Calculated properties

Compound, Space group, Case, Method, Remark, Result, measured
YNi2B2C, I4/mmm, -, r2SCAN0, -, isotropic shear modulus 81.5 GPa; Young's modulus (isotropic average) 215 GPa; polycrystalline Poisson's ratio ν 0.321; single-crystal elastic constant C11 308 GPa; single-crystal elastic constant C12 153 GPa; single-crystal elastic constant C13 158 GPa, "C11 279.4 GPa (77 K, ultrasonic phase method), C12 157 GPa (300 K, ultrasound), C13 125 GPa (300 K, ultrasound)"
Ta2AlC MAX phase, P63/mmc, -, HSEsol, -, lattice parameter a 3.064 Å; c lattice constant 13.791 Å, "a = 3.079, c = 13.854 Å (polycrystal, experiment)"
spinel Sn3N4, Fd-3m, -, r²SCAN, -, lattice parameter a 9.037 Å, "a = 9.037 Å (powder, neutron diffraction)"
Tl2Hg3S4, C2/c, -, PBE0, -, calculated energy band gap 3.16 eV, optical gap 2.05 eV (at an unstated temperature)
zinc telluride (ZnTe), -, -, "r2SCAN, corrected for spin-orbit coupling", -, ΔE_f -0.56 eV per atom, "formation enthalpy -120 kJ/mol (zincblende (B3), 298 K)"
vacancy-ordered double perovskite rubidium hexabromostannate, -, -, GGA-PBEsol, -, lattice parameter a 10.640 Å, "a = 10.577 Å (single crystal, 101 K, single-crystal X-ray diffraction)"
blythite (Mn₅Si₃O₁₂), -, -, r2SCAN+D3, D3 may have made this false, ΔE_f -2.48 eV per atom, -
Na3Si17, Fd-3m, -, GGA-PBEsol, -, lattice parameter a 14.687 Å, "a = 14.712 Å (clathrate-II, 300 K, synchrotron powder XRD)"
orthorhombic calcium silicon nitride, -, -, r2SCANh, -, lattice parameter a 5.112 Å; b-axis lattice constant 10.178 Å; c lattice constant 14.762 Å, "a = 5.123, b = 10.207, c = 14.823 Å (150 K, diffraction, on the paper's own axes)"
FeTe₂O₅Br, P2₁/c, -, r2SCANh, -, mean atomic volume 17.0 Å^3/atom, "volume 16.67 Å³/atom (291 K, diffraction)"
PbFCl-type bismuth oxybromide, -, cell and ions relaxed in r2SCAN+rVV10, HSE06 with spin-orbit coupling, -, calculated energy band gap 2.69 eV, "band gap 2.79 eV (tetragonal layered BiOBr, powder, UV-visible diffuse reflectance)"
beta-PbO2, P42/mnm, -, "PET-OMat (a learned potential that was trained on PBE), at its own relaxed structure and not DFT's", -, mean atomic volume 14.8 Å^3/atom, volume 13.88 Å³/atom (diffraction)
RbBa₂P₅O₁₅, Pc, -, PBE0, -, calculated energy band gap 7.88 eV, -
CeCo₃B₂, P6/mmm, -, GGA-PBE, -, mean atomic volume 11.1 Å^3/atom, volume 11.23 Å³/atom (diffraction)
SrAl2O4, P21, -, r2SCAN0, -, ΔE_f -3.38 eV per atom, "formation enthalpy -2340.5 kJ/mol, or -3.4654 eV/atom (298 K)"
A15 Nb₃Pb, -, -, GGA-PBE, -, ΔE_f 0.12 eV per atom, formation enthalpy -41.6 kJ/mol (high-temperature direct synthesis calorimetry)
kagome Fe₃Sn₂, R-3m, -, "r2SCAN+rVV10, corrected for spin-orbit coupling", -, ΔE_f 0.04 eV per atom, -
LiGdF4, I41/a, -, B3LYP, "of the electrons alone, at long wavelengths", real part of the refractive index 1.49; n_max − n_min 0.0335, -
hexagonal WC, P-6m2, -, r²SCAN, -, ΔE_f -0.18 eV per atom, "formation enthalpy -41 kJ/mol, or -0.212 eV/atom (298 K)"
Pd₂TiIn, Fm-3m, -, PBE0, -, Ti spin moment 0.91 μ_B, -
Nb₂AlC MAX phase, P6₃/mmc, -, r²SCAN, -, ΔE_f -0.60 eV per atom, -
Rb3Ti3O(PO4)3(P2O7), Pca21, -, LDA, -, mean atomic volume 13.4 Å^3/atom, -
zinc-blende CuCl, F-43m, -, GGA-PBEsol, "of the electrons alone, at long wavelengths", real part of the refractive index 2.36; n_max − n_min 0.000, refractive index 1.93 (cubic)
alpha-CdSO4, Pmn21, -, revPBE+D3, -, lattice parameter a 6.597 Å; b-axis lattice constant 4.749 Å; c lattice constant 4.793 Å, "a = 6.558, b = 4.698, c = 4.719 Å (diffraction, on the paper's own axes)"
cobalt tantalate (CoTa₂O₆), P4₂/mnm, -, PBE+U, in its own antiferromagnetic order, magnetic moment per atom 0.00 μ_B/atom, -
lawrencite (ferrous chloride), -, -, r2SCAN+rVV10, -, calculated smallest valence-to-conduction band separation at the same k-point 0.77 eV, -
joegoldsteinite (manganese thiochromite), -, -, vdW-DF2, -, ΔE_f -0.88 eV per atom, -
mercuric sulfate (HgSO₄), Pmn2₁, -, vdW-DF-cx, -, ΔE_f -1.06 eV per atom, "formation enthalpy -1.216 eV/atom (orthorhombic, 298 K)"
β-gallium(III) selenide, Cc, -, GGA-PBEsol, -, calculated smallest valence-to-conduction band separation at the same k-point 1.08 eV, "band gap 1.98 eV (β, 300 K, electrical)"
silicon tetraiodide (SiI₄), Pa-3, -, revTPSS, it relaxed far from the starting structure, mean atomic volume 70.6 Å^3/atom, volume 42.98 Å³/atom (diffraction)
Ti5Ge3, P63/mcm, -, r2SCAN+D3, -, ΔE_f -0.78 eV per atom, "formation enthalpy -558.4 kJ/mol (powder, 298 K, Knudsen effusion mass spectrometry)"
Sm₂Mn₃Sb₄S₁₂, C2/m, -, GGA-PBEsol, -, mean atomic volume 20.7 Å^3/atom, "volume 22.05 Å³/atom (293 K, diffraction)"